| compound | space group | system | functional | remark | formation energy [eV per atom] | measured |
|---|---|---|---|---|---|---|
| K4Ag2AsP | Amm2 | - | rSCAN | doubtful: it includes the strain energy of another functional's geometry | -0.45 | - |
| Nb6CN2 | P-31m | - | r2SCAN meta-GGA | - | -0.94 | - |
| silver lithium sulfide Ag3LiS2 | Ibam | - | GGA-PBE | - | -0.41 | - |
| Pt2GeSi | Pm | - | GGA-PBEsol | - | -0.62 | - |
| InTe | R3m | sheet, 1 layer | DFT-LDA | - | -0.28 | - |
| orthorhombic PtSi | - | - | DFT-LDA | doubtful: it includes the strain energy of another functional's geometry | -0.72 | formation enthalpy = -120 kJ/mol (298.15 K) |
| magnesium oxide MgO2 | R-3m | - | GGA-PBE | doubtful: it includes the strain energy of another functional's geometry | -1.66 | MgO2 (Pa-3): formation enthalpy = -622 kJ/mol (298 K) |
| WMo3SeSTe6 | Pm | - | DFT-LDA | doubtful: it includes the strain energy of another functional's geometry | -0.34 | - |
| Ba-Ga-Sn compound BaGa4Sn | P3m1 | - | rVV10 | doubtful: it includes the strain energy of another functional's geometry | -0.27 | - |
| In3GaC6N12 | R3 | - | PBE+D4 | doubtful: it includes the strain energy of another functional's geometry | 0.00 | - |
| Cs2AgSbCl6 double perovskite | - | - | PET-MAD-S 1.6+D3(BJ) (machine-learned potential) | - | -1.58 | - |
| Hf4ZrNbC2N4 | Amm2 | - | PET-OMAD-S (machine-learned potential) | - | -1.56 | - |
| zinc indium sulfide Zn2In2S5 | P63mc | - | PBE+D3(BJ) | - | -0.68 | - |
| zinc-blende BP | F-43m | - | GGA-PBE | - | -0.43 | formation enthalpy = -0.598 eV per atom (give or take 0.024, from β-rhombohedral boron and white phosphorus, at 298 K, by fluorine combustion calorimetry) |
| Sn2Pt2S7Se | Cm | sheet, 1L | LAK | doubtful: it includes the strain energy of another functional's geometry | -0.48 | - |
| Bi4AsTe4Cl | C2/m | - | PBE+D3(BJ) | - | -0.25 | - |
| GeSiP2 | Cm | sheet, 1L | PBE+D3(BJ) | - | 0.02 | - |
| niobium gallium carbide Nb2GaC | P63/mmc | - | DFT-LDA | - | -0.63 | - |
| tungsten cobalt silicide WCoSi | Pnma | - | GGA-PBE | doubtful: it includes the strain energy of another functional's geometry | -0.36 | - |
| ZnGeSb2 | P-4m2 | sheet, 1L | rev-vdW-DF2 | - | 0.30 | - |
| platinum cobalt palladium silicide Pt6CoPdSi8 | Pm | - | SevenNet-0 (machine-learned potential) | - | -0.65 | - |
| Ge2Sc2Se5 | P-3m1 | - | r2SCAN+rVV10 | doubtful: it includes the strain energy of another functional's geometry | -1.12 | - |
| EuTiO3 | I4/mcm | - | DFT-LDA | - | -3.58 | - |
| K-Ag-Bi compound K2AgBi | Cmcm | - | BLYP | doubtful: it includes the strain energy of another functional's geometry | -0.45 | - |